Computed values

N<sub>3</sub>TaZr(001) slab (space group Pnma), film 12.0 angstroms in thickness; HLE17; computed direct band gap 0.598 eV
K2NiF4-type Ca<sub>2</sub>O<sub>4</sub>Si(100) slab, film 7.1 angstroms in thickness; HSEsol; computed direct band gap 4.634 eV
AlN(110) slab (space group P4<sub>2</sub>/mnm), film 9.4 angstroms in thickness; HLE17; computed direct band gap 3.149 eV; vs experiment: AlN (F-43m): smallest direct gap = 5.93 eV (film, spectroscopic ellipsometry)
AgBO<sub>4</sub>Zn<sub>2</sub>(100) slab (space group I-42m), film 11.8 angstroms in thickness; r2SCAN; computed direct band gap 1.051 eV
LuSeO3Cl (space group Pnma); r2SCAN+D4; computed direct band gap 4.979 eV
Cd<sub>4</sub>Se<sub>2</sub>Te<sub>3</sub>Zn(11-20) slab (space group R3m), film 4.4 angstroms in thickness; r2SCAN; computed direct band gap 2.389 eV
CdS<sub>5</sub>Zn<sub>4</sub>(100) slab (space group Imm2), film 7.7 angstroms in thickness; HISS; computed direct band gap 3.828 eV; vs experiment: CdS5Zn4 (alloy, F-43m): band gap = 3.25 eV (film, 190 nm, optical absorption)
CMgN<sub>2</sub>(10-10) slab (space group R-3m), film 4.7 angstroms in thickness; r2SCAN; computed direct band gap 0.432 eV